{"formula": "magnesium silicon nitride (MgSiN₂)", "sg": "No. 160", "case": "(0001)-plane biaxial strain: -1.5%", "xc": "GGA-PBE", "remark": "without LO-TO splitting", "highest-frequency Γ mode without LO–TO splitting [cm^-1]": 1045, "lab value": "unstrained MgSiN2 (wurtzite-derived orthorhombic, Pna21): highest zone-centre phonon = 1026 cm⁻¹ (powder, Raman)"}
{"formula": "Sr2PbNbO6", "sg": "Fm-3m", "xc": "MACE-MPA-0 (machine-learned potential)", "remark": "without LO-TO splitting", "highest-frequency Γ mode without LO–TO splitting [cm^-1]": 691}
{"formula": "FeZrBa₂O₆", "sg": "No. 225", "xc": "MACE-MPA-0 (machine-learned potential)", "remark": "without LO-TO splitting", "highest-frequency Γ mode without LO–TO splitting [cm^-1]": 624}
{"formula": "InBPAs", "sg": "No. 25", "xc": "r²SCAN", "remark": "without LO-TO splitting", "highest-frequency Γ mode without LO–TO splitting [cm^-1]": 613}
{"formula": "SiGe", "sg": "No. 11", "case": "(001)-plane biaxial strain: +1%", "xc": "MACE-MPA-0 (machine-learned potential)", "remark": "without LO-TO splitting", "highest-frequency Γ mode without LO–TO splitting [cm^-1]": 404, "lab value": "Si0.5Ge0.5 (diamond-type random alloy, Fd-3m): highest zone-centre phonon = 490 cm⁻¹ (film, 300 K, Raman scattering)"}
{"formula": "YScN₂", "sg": "No. 123", "xc": "RPBE", "remark": "without LO-TO splitting", "highest-frequency Γ mode without LO–TO splitting [cm^-1]": 504}
{"formula": "MgZnO2", "sg": "Pmn21", "case": "-1.6% uniaxial strain along [001]", "xc": "PET-MAD-S 1.6 (machine-learned potential)", "remark": "without LO-TO splitting", "highest-frequency Γ mode without LO–TO splitting [cm^-1]": 631}
{"formula": "HfTiCN", "sg": "No. 123", "case": "+2% (001) biaxial strain, out-of-plane dimension fixed", "xc": "GGA-PBE", "remark": "without LO-TO splitting", "highest-frequency Γ mode without LO–TO splitting [cm^-1]": 566}
{"formula": "GeSnO2", "sg": "P4mm", "xc": "optB88-vdW", "remark": "without LO-TO splitting", "highest-frequency Γ mode without LO–TO splitting [cm^-1]": 398}
{"formula": "RuAl2", "sg": "I4/mmm", "case": "at 4 GPa", "xc": "MACE-MPA-0 (machine-learned potential)", "remark": "without LO-TO splitting", "highest-frequency Γ mode without LO–TO splitting [cm^-1]": 437}
{"formula": "SnZnCdO₄", "sg": "No. 26", "xc": "CHGNet 0.3.0 (machine-learned potential)", "remark": "without LO-TO splitting", "highest-frequency Γ mode without LO–TO splitting [cm^-1]": 611}
{"formula": "ZrHfCN", "sg": "No. 11", "xc": "MACE-MPA-0 (machine-learned potential)", "remark": "without LO-TO splitting", "highest-frequency Γ mode without LO–TO splitting [cm^-1]": 576}
{"formula": "Sn₂HfGeO₈", "sg": "No. 6", "xc": "GGA-PBEsol", "remark": "without LO-TO splitting", "highest-frequency Γ mode without LO–TO splitting [cm^-1]": 780}
{"formula": "zinc aluminate spinel", "case": "(001)-plane biaxial strain: -1.5%", "xc": "GGA-PBE", "remark": "without LO-TO splitting", "highest-frequency Γ mode without LO–TO splitting [cm^-1]": 751, "lab value": "unstrained ZnAl2O4 (Fd-3m): highest zone-centre phonon = 758 cm⁻¹ (single crystal, Raman)"}
{"formula": "Zn₂MgO₃", "sg": "No. 156", "xc": "GGA-PBEsol", "remark": "without LO-TO splitting", "highest-frequency Γ mode without LO–TO splitting [cm^-1]": 582}
{"formula": "Sn₂LaNaO₆", "sg": "No. 123", "xc": "GGA-PBEsol", "remark": "without LO-TO splitting", "highest-frequency Γ mode without LO–TO splitting [cm^-1]": 760}
{"formula": "LuRbSe₂", "sg": "No. 166", "case": "under +2.25% shear between [11-20] and [1-100]", "xc": "GGA-PBE", "remark": "without LO-TO splitting", "highest-frequency Γ mode without LO–TO splitting [cm^-1]": 168}
{"formula": "Al₂YLaO₆", "sg": "No. 225", "xc": "MACE-MPA-0 (machine-learned potential)", "remark": "without LO-TO splitting", "highest-frequency Γ mode without LO–TO splitting [cm^-1]": 793}
{"formula": "AlYSc₂N₄", "sg": "No. 12", "xc": "GGA-PBE", "remark": "without LO-TO splitting", "highest-frequency Γ mode without LO–TO splitting [cm^-1]": 643}
{"formula": "MoTa", "sg": "No. 65", "case": "under +1.2% shear between [100] and [010]", "xc": "EAM (force field)", "remark": "without LO-TO splitting", "highest-frequency Γ mode without LO–TO splitting [cm^-1]": 224}
{"formula": "AlSb", "sg": "F-43m", "xc": "PET-MAD-S 1.6+D3(BJ) (machine-learned potential)", "remark": "without LO-TO splitting", "highest-frequency Γ mode without LO–TO splitting [cm^-1]": 311, "lab value": "highest zone-centre phonon = 319 cm⁻¹ (infrared reststrahlen reflectivity)"}
{"formula": "B₂PN", "sg": "No. 115", "xc": "MACE-MPA-0 (machine-learned potential)", "remark": "doubtful: it relaxed to a cell whose proportions differ from the given one's by over 8%; without LO-TO splitting", "highest-frequency Γ mode without LO–TO splitting [cm^-1]": 607}
{"formula": "Ti₆CrC₄Si", "sg": "No. 187", "xc": "PET-OMat-S (machine-learned potential)", "remark": "without LO-TO splitting", "highest-frequency Γ mode without LO–TO splitting [cm^-1]": 679}
{"formula": "AlGaTi₂", "sg": "No. 65", "xc": "GGA-PBE", "remark": "without LO-TO splitting", "highest-frequency Γ mode without LO–TO splitting [cm^-1]": 333}